Calculated properties

Ba2SiO2S2 (space group No. 11) by r²SCAN (remark: without LO-TO splitting) => maximum zone-center phonon frequency (no LO-TO splitting) 910 cm⁻¹
NaH2PO4·2H2O (space group No. 19) by r²SCAN (remark: without LO-TO splitting) => maximum zone-center phonon frequency (no LO-TO splitting) 3720 cm⁻¹
ZrV2Se4 (space group No. 8) by r²SCAN (remark: without LO-TO splitting) => maximum zone-center phonon frequency (no LO-TO splitting) 272 cm⁻¹
Nb2Se9 (space group No. 15) by r2SCAN+rVV10 (remark: without LO-TO splitting) => maximum zone-center phonon frequency (no LO-TO splitting) 327 cm⁻¹
monoclinic ferroelectric tin thiohypodiphosphate by r2SCAN+rVV10 (remark: without LO-TO splitting) => maximum zone-center phonon frequency (no LO-TO splitting) 601 cm⁻¹
ordered BaHf0.5Ti0.5S3 (space group No. 225) by r²SCAN (remark: has imaginary modes; without LO-TO splitting) => maximum zone-center phonon frequency (no LO-TO splitting) 453 cm⁻¹
Fe(AsF3)2(AsF6)2 (space group P21/c) by r2SCAN+U+rVV10 (remark: without LO-TO splitting) => maximum zone-center phonon frequency (no LO-TO splitting) 771 cm⁻¹
K3Cu2HP4O14 (space group No. 2) by r²SCAN (remark: has imaginary modes; without LO-TO splitting) => maximum zone-center phonon frequency (no LO-TO splitting) 1420 cm⁻¹
BaAl2SnS6 (space group No. 15) by r2SCAN+rVV10 (remark: without LO-TO splitting) => maximum zone-center phonon frequency (no LO-TO splitting) 492 cm⁻¹
bismuth niobate (space group No. 15) by r²SCAN (remark: has imaginary modes; without LO-TO splitting) => maximum zone-center phonon frequency (no LO-TO splitting) 869 cm⁻¹ [experiment: BiNbO4 (Pnna): highest zone-centre phonon = 894 cm⁻¹ (powder, Raman scattering at room temperature)]
CuGaTiSe3 (space group No. 63) by r²SCAN (remark: has imaginary modes; without LO-TO splitting) => maximum zone-center phonon frequency (no LO-TO splitting) 270 cm⁻¹
Ca2Cu2Ga (space group Immm) by r²SCAN (remark: without LO-TO splitting) => maximum zone-center phonon frequency (no LO-TO splitting) 210 cm⁻¹
SrCuAs (space group P63/mmc) by r²SCAN (remark: without LO-TO splitting) => maximum zone-center phonon frequency (no LO-TO splitting) 198 cm⁻¹
CaCrO(AsO4) (space group No. 15) by r2SCAN+U (remark: without LO-TO splitting) => maximum zone-center phonon frequency (no LO-TO splitting) 870 cm⁻¹
Cr3W(PO4)6 (space group No. 1) by r2SCAN+U (remark: without LO-TO splitting) => maximum zone-center phonon frequency (no LO-TO splitting) 1183 cm⁻¹
CdGaSbS (space group R3m) by r2SCAN+rVV10 (remark: without LO-TO splitting) => maximum zone-center phonon frequency (no LO-TO splitting) 307 cm⁻¹
Mn2IrS4 (space group No. 91) by r²SCAN (remark: without LO-TO splitting) => maximum zone-center phonon frequency (no LO-TO splitting) 390 cm⁻¹
Ba2Ru3O10 (space group No. 12) by r²SCAN (remark: has imaginary modes; without LO-TO splitting) => maximum zone-center phonon frequency (no LO-TO splitting) 731 cm⁻¹
Ba3Mn2TaO9 (space group No. 12) by r2SCAN+U (remark: has imaginary modes; without LO-TO splitting) => maximum zone-center phonon frequency (no LO-TO splitting) 783 cm⁻¹
lanthanum copper oxysulfide (space group No. 129) by r²SCAN (remark: without LO-TO splitting) => maximum zone-center phonon frequency (no LO-TO splitting) 469 cm⁻¹
johannsenite (CaMnSi2O6) by r2SCAN+U (remark: without LO-TO splitting) => maximum zone-center phonon frequency (no LO-TO splitting) 1056 cm⁻¹
MgPdPt2O6 (space group Cmmm) by r²SCAN (remark: without LO-TO splitting) => maximum zone-center phonon frequency (no LO-TO splitting) 730 cm⁻¹
FeGa2VO6 (space group No. 15) by r2SCAN+U (remark: has imaginary modes; without LO-TO splitting) => maximum zone-center phonon frequency (no LO-TO splitting) 773 cm⁻¹
Zn3V2TeO10 (space group No. 14) by r²SCAN (remark: without LO-TO splitting) => maximum zone-center phonon frequency (no LO-TO splitting) 1048 cm⁻¹
SbSe2 (space group C2/m) by r2SCAN+rVV10 (remark: without LO-TO splitting) => maximum zone-center phonon frequency (no LO-TO splitting) 261 cm⁻¹
Na6CeO5 (space group No. 107) by r²SCAN (remark: without LO-TO splitting) => maximum zone-center phonon frequency (no LO-TO splitting) 595 cm⁻¹
Cs2RbV3F12 (space group No. 2) by r2SCAN+U (remark: without LO-TO splitting) => maximum zone-center phonon frequency (no LO-TO splitting) 584 cm⁻¹
NiW3(PO4)6 (space group No. 1) by r2SCAN+U (remark: without LO-TO splitting) => maximum zone-center phonon frequency (no LO-TO splitting) 1321 cm⁻¹
Ba4Nd2Cu2O9 (space group P-4n2) by r²SCAN (remark: has imaginary modes; without LO-TO splitting) => maximum zone-center phonon frequency (no LO-TO splitting) 574 cm⁻¹
RbDy2Cl7 (space group No. 62) by r2SCAN+rVV10 (remark: without LO-TO splitting) => maximum zone-center phonon frequency (no LO-TO splitting) 280 cm⁻¹
Sc4N2Se3 (space group No. 12) by r²SCAN (remark: without LO-TO splitting) => maximum zone-center phonon frequency (no LO-TO splitting) 719 cm⁻¹
SiSeS (space group C2/m) by r2SCAN+rVV10 (remark: without LO-TO splitting) => maximum zone-center phonon frequency (no LO-TO splitting) 574 cm⁻¹